First-principles data

crystal	space group	case	functional	remark	result	observed
ZnGeN2	R-3m	-1.2% biaxial strain in the (0001) plane	PBE	-	atomic volume 9.8 A^3/atom	unstrained ZnGeN2 (Pna21): volume = 11.40 Å³/atom (diffraction)
Be2C	Fm-3m	-0.8% biaxial strain in the (001) plane	PBE	-	strain energy Es 2.057 meV per atom; mean in-plane stress σ∥ (positive = tensile) -4.821 GPa	-
Zr2VB6	R-3m, No. 166	-	r2SCAN	doubtful: it includes the strain energy of another functional's geometry	formation energy per atom -0.88 eV per atom	-
GeSi3	P-4m2, No. 115	-	HSE06	-	theoretical Eg^dir 1.270 eV	-
TiIn3N4	Pm-3m, No. 221	-	LDA	doubtful: the cell and its end members may not have kept one structure	ΔE_mix vs. Fm-3m TiN and Fm-3m InN 252.3 meV per atom	-
D022 niobium trialuminide	-	uniaxial strain ∥ [110]: -2%	PBE	-	atomic volume 15.8 A^3/atom	-
MgZn2S2Se	I-4m2, No. 119	-	PBEsol	-	electron effective mass 0.17 m_0	-
wurtzite zinc sulphide	-	-	PBEsol	-	K0 79 GPa	bulk modulus = 76.4 GPa (single crystal)
B32 lithium aluminide	-	at 15 gigapascals	PBEsol	-	λep 0.219; average distance an electron travels between collisions at 300 K 15.92 nm	-
Ga3AlAs4	R3m, No. 160	-	mBJ	-	directionally averaged hole effective mass (harmonic mean) 0.209 m_0	-
Na2O	Fm-3m	-	HSE06@PBE	-	theoretical Eg^dir 3.508 eV	-
VFeSb	F-43m	at 6 GPa	PET-MAD-S 1.6 (machine-learned potential)	-	κl,avg (300 K) 23.24 W/m·K; mean κ_lat of the monoisotopic crystal at T = 300 K 23.48 W/m·K	VFeSb (half-Heusler, F-43m) at ambient pressure: thermal conductivity = 13 W/(m K) (298 K)